Computed values

Calculations on sulvanite-type copper tantalum selenide (P4̄3m, No. 215) with r2SCAN yield an ion-clamped dielectric constant of 6.81.

With r2SCAN, we obtain for NbVO5 (P4) an ion-clamped dielectric constant of 5.05, a lowest zone-center optical phonon frequency of 68 cm^-1, a frequency of the highest optical mode at the Γ point (LO–TO splitting included) of 1014 cm^-1 and a mean polar phonon frequency of 228 cm^-1.

With r2SCAN, we obtain for K₂PdSe₂ (Immm, No. 71) an ion-clamped dielectric constant of 5.92.

Calculations on KHg₂ScTe₄ (C2/m, No. 12) with r2SCAN yield an ion-clamped dielectric constant of 8.86, a lowest optical phonon frequency of 22 cm^-1, a frequency of the highest optical mode at the Γ point (LO–TO splitting included) of 218 cm^-1, a maximum principal refractive index n_max of 3.34 and a largest principal Born effective charge of Sc of 5.25 e.

With r2SCAN, we obtain for PtZrSe₄ (P2/c, No. 13) an ion-clamped dielectric constant of 13.05.

Calculations on SmZr₂F₁₁ (Ibam, No. 72) with r2SCAN yield an ion-clamped dielectric constant of 2.34, a lowest optical phonon frequency of 29 cm^-1, a frequency of the highest optical mode at the Γ point (LO–TO splitting included) of 656 cm^-1, a maximum principal refractive index n_max of 1.54 and a largest principal Born effective charge of Zr of 5.48 e.

With r2SCAN, we obtain for BaBC₃N₃(CN) (C2/m, No. 12) an ion-clamped dielectric constant of 2.60, a lowest zone-center optical phonon frequency of -188 cm^-1 and a frequency of the highest optical mode at the Γ point (LO–TO splitting included) of 2272 cm^-1.

With r2SCAN, we obtain for KNaMg₂F₆ (Amm2, No. 38) an ion-clamped dielectric constant of 1.95, a lowest optical phonon frequency of 46 cm^-1, a frequency of the highest optical mode at the Γ point (LO–TO splitting included) of 615 cm^-1 and a polar coupling factor 1/ε(∞) − 1/ε(0) of 0.458.

Calculations on B1 lithium fluoride with r2SCAN yield an ion-clamped dielectric constant of 1.99, a lowest zone-center optical phonon frequency of 319 cm^-1, a frequency of the highest optical mode at the Γ point (LO–TO splitting included) of 659 cm^-1 and a mean polar phonon frequency of 319 cm^-1. In the lab, it shows an electronic permittivity of 1.92.

Calculations on NaLi2Sb (R3m) with r2SCAN yield an ion-clamped dielectric constant of 8.20, a lowest zone-center optical phonon frequency of 63 cm^-1, a frequency of the highest optical mode at the Γ point (LO–TO splitting included) of 375 cm^-1 and a mean polar phonon frequency of 103 cm^-1.

With HSE06, we obtain for Bi(CO₃)(OH) (P2₁2₁2₁, No. 19) an ion-clamped dielectric constant of 3.49, a lowest zone-center optical phonon frequency of 20 cm^-1 and a frequency of the highest optical mode at the Γ point (LO–TO splitting included) of 3697 cm^-1.

Calculations on BaCd₂P₂ (P3̄m1, No. 164) with r2SCAN yield an ion-clamped dielectric constant of 10.14.